Computed values

crystal	symmetry	measured	functional	V/N [Å³ per atom]
W3CoGa2C	Fd-3m	-	PBEsol	12.6
monoclinic Sm3RhTe2	C2/m	-	r2SCAN	29.2
hexagonal Ti4Nb2SnB10S2	P-6m2	-	r2SCAN	10.9
monoclinic InNbO4	P2/c	volume = 11.96 Å³/atom (diffraction)	r2SCAN	12.1